Calculated properties

C14H19N7 (P-1, no. 2) was studied in r2SCAN+rVV10, where its volume equals 9 Å³/atom.

Within r2SCAN+rVV10, C17H20O3 (P-1, no. 2) is found to have a volume of 8 Å³/atom.

IrNiZn2 (Fm-3m, no. 225) was studied in r2SCAN, where its volume equals 13 Å³/atom.

Within r2SCAN, BaIn2MgZn2 (P-3m1, no. 164) is found to have a volume of 25 Å³/atom.

F7O5V4 (P1, no. 1) was studied in r2SCAN+U, where its volume equals 12 Å³/atom.

C6H11NO2 (P21/c, no. 14) was studied in r2SCAN+rVV10, where its volume equals 8 Å³/atom. Experiment gives C6H11NO2 (P21/c) a volume of 8.22 Å³/atom (173 K, diffraction).

Ag2La3Ru (Immm, no. 71) was studied in r2SCAN, where its volume equals 29 Å³/atom.

Within r2SCAN, Al12Pd7Y2 (P-6, no. 174) is found to have a volume of 17 Å³/atom.

Within r2SCAN, Al2Ca3Cu7 (R-3m, no. 166) is found to have a volume of 16 Å³/atom.

Within r2SCAN, AuGaIrLa2 (P21/m, no. 11) is found to have a volume of 24 Å³/atom.

SmCo4B4 (P42/n) was studied in r2SCAN, where its volume equals 10 Å³/atom.

C32H28Br2CuN4 (P-1, no. 2) was studied in r2SCAN+rVV10, where its volume equals 10 Å³/atom.